Crystal	Space group	Theory	Atomic volume [A^3/atom]	experiment
GeO2	Pnma	HSE06 hybrid DFT	12.8	GeO2 (P42/mnm): volume 9.23 Å³/atom (diffraction)
LaGaSb2	C2221	r2SCAN meta-GGA	28.0	-
Rb<sub>2</sub>NaHoF<sub>6</sub>	I4/m	HSE06 hybrid DFT	17.6	-
USi<sub>2</sub>B<sub>2</sub>	I4/mmm	r2SCAN meta-GGA	12.9	-
ZnHfF<sub>6</sub>	P4<sub>2</sub>/m	r2SCAN meta-GGA	11.1	-
ScCrVO<sub>7</sub>	P1	r2SCAN+U	14.6	-
Li3MgNi4O8	C2/m	r2SCAN meta-GGA	8.6	-
RbCdScF6	F-43m	r2SCAN meta-GGA	17.0	-